DFT results

In the lab, NaInS2 (rhombohedral layered, R-3m) shows a highest zone-centre phonon of 293 cm⁻¹ (film, 300 K, Raman).
Q: What does DFT-r2SCAN give for rhombohedral NaInS2 (R-3m, no. 166) (remark: without LO-TO splitting)?
A: The highest phonon wavenumber at q = 0 (without LO–TO splitting) is 292 1/cm.

In the lab, LaTaO4 (P21/c) shows a highest zone-centre phonon of 832 cm⁻¹ (polycrystal, 97.5% dense, infrared reflectivity fit).
Task: estimate the DFT-r2SCAN result for monoclinic lanthanum tantalate (LaTaO4) (C2/c, no. 15) (remark: without LO-TO splitting).
Answer: highest phonon wavenumber at q = 0 (without LO–TO splitting) 803 1/cm

Q: What does r2SCANh give for orthorhombic LiSi2As3 (Cmc2_1, no. 36) (remark: without LO-TO splitting)?
A: The highest phonon wavenumber at q = 0 (without LO–TO splitting) is 415 1/cm.

Q: What does DFT-r2SCAN give for orthorhombic HfSiOTe3 (Cmmm, no. 65) (remark: without LO-TO splitting)?
A: The highest phonon wavenumber at q = 0 (without LO–TO splitting) is 791 1/cm.